| crystal | symmetry | functional | result | measured |
|---|---|---|---|---|
| Ba3 Nb6 O26 Si4 | P-62m, #189 | r²SCAN | computed band gap 2.92 eV | - |
| B1 Be1 K1 O3 | Cc, #9 | r2SCAN, of the electrons alone, at long wavelengths | Δn 0.060; optical refractive index 1.517 | - |
| Cs1 Na1 Se1 | P63/mmc, #194 | HSE | computed band gap 2.86 eV | - |
| L10 CuAu | - | GGA-PBEsol | volume 14.2 Å³/atom | volume 14.39 Å³/atom (diffraction) |
| Mg5HgGa3Al | R3m | r²SCAN | net spin moment 0.00 Bohr magnetons per atom | - |
| Sb3 Sn1 U2 Zr3 | P63/mcm, #193 | r²SCAN | volume 23.4 Å³/atom | - |
| GeS | C2/m | an independent-particle absorption spectrum (r2SCAN+rVV10, shifted to HSE06's gap) | refractive-index anisotropy at 589 nm 0.894; index of refraction at 589 nm 3.23; computed blueshift of the optical absorption onset from the electronic band gap 0.65 eV | GeS (Pnma): refractive index 3.48 (at 589 nm) |
| Os1 P2 Rh1 Sr1 | P3221, #154 | PBEsol, Reuss's bound at 300 K | Reuss-averaged bulk modulus at 300 K (PBEsol) 140.8 GPa | - |
| Ag1 S1 Tl1 | Pnma, #62 | HSE | computed minimum vertical gap between the valence and conduction bands 1.11 eV; calculated density 7.54 g/cm³; energy above the lowest-energy combination of other phases 13 meV atom⁻¹ | - |
| Li2H(OH) | P4/nmm | rev-vdW-DF2 | formation energy per atom -1.10 eV atom⁻¹ | - |
| Hg3OI | P-1 | DD-r2SCANH with spin-orbit coupling | DD-r2SCANH minimum direct gap minus fundamental gap 0.00 eV | - |
| As2 P2 S4 | C2/c, #15 | r²SCAN | computed band gap 2.34 eV | - |